At the rigid-ion Morse (force field) level, MgZnO$_2$ (space group Pmn2$_1$, no. 31) (+0.5% biaxial strain in the (001) plane) shows an average volume per atom of 12 Å^3/atom. At the DFT (LDA) level, NaMnAs (space group P4/nmm, no. 129) (+2.4% biaxial strain in the (110) plane) shows an average volume per atom of 19 Å^3/atom. In experiments on unstrained NaMnAs (P4/nmm), the volume is 20.87 Å³/atom (diffraction).